Calculated properties

A (11-20)-oriented surface of trigonal Pt₃Pd₂Zn₄ (P-3m1, No. 164) (6.4-Å-thick slab) was studied in GGA-PBEsol, where its calculated band gap equals 0.00 eV.

The point defect Mg_La⁰ in cubic MgLa₃O (Pm-3m, No. 221) (vs. pure elements, 40 atoms/cell) was studied in GGA-PBEsol (remark: doubtful), where its ΔE_f equals 0.95 eV.

In the lab, SrAgBi (P63/mmc) shows a volume of 29.10 Å³/atom (diffraction). Within SevenNet-0 (machine-learned potential), rhombohedral SrAgBi (R-3m, No. 166) is found to have a cell volume per atom of 30.8 Å^3/atom.

Within LDA (VWN), tetragonal Sc₃Se (I-4, No. 82) is found to have an electronic density of states near the Fermi level (within about 0.4 eV) of 1.217 states/eV per atom.

Within r²SCAN, the point defect Mo_Cu⁰ in hexagonal MoNiCu (P-6m2, No. 187) (supercell of 36 atoms) is found to have an electronic density of states near the Fermi level (within about 0.4 eV) of 0.550 states/eV per atom.

Within LAK, a (001)-oriented surface of tetragonal LiCaAs (P4/nmm, No. 129) (13.7-Å-thick slab) is found to have an IP of 2.84 eV.

A neutral La vacancy (site 1 of 4) in H-type La2Si2O7 (P-1) (44-atom cell) was studied in HSE, where its calculated largest E_g near the Fermi energy equals 4.423 eV, its calculated HOMO-LUMO gap equals 0.172 eV, its total spin magnetic moment of the cell equals 3 μB and its largest atomic spin magnetic moment equals 0.660 μB.

A (100)-oriented surface of tetragonal FePt₄Ni₄ (I4/mmm, No. 139) (7.8-Å-thick slab) was studied in WC (remark: doubtful: it includes the strain energy of another functional's geometry), where its E_surf equals 2.75 J/m2.

A neutral Pt-on-Fe antisite (next to 4 Co and 10 Fe) in Fe9Co2Pt (P4/mmm) (24-atom cell) was studied in DFT-LDA, where its electronic density of states near the Fermi level (within about 0.4 eV) equals 0.982 states/eV per atom, its spin polarization near the Fermi level equals -33.61 %, its total spin magnetic moment of the cell equals 52.37 μB and its largest atomic spin magnetic moment equals 2.645 μB.

Within HSE, a (001)-oriented surface of monoclinic Fe₈Al₂Si (C2/m, No. 12) (5.3-Å-thick slab) is found to have a calculated band gap of 0.00 eV.

A neutral Pt vacancy (next to 6 In, 4 Pd and 2 Pt) in PtPdIn (C2/m) (36-atom cell, from the pure elements) was studied in mBEEF (remark: doubtful: it includes the strain energy of another functional's geometry), where its ΔE_f equals 1.12 eV.

cubic Sc₂IrCo (Fm-3m, No. 225) was studied in HSE, where its calculated band gap equals 0.00 eV.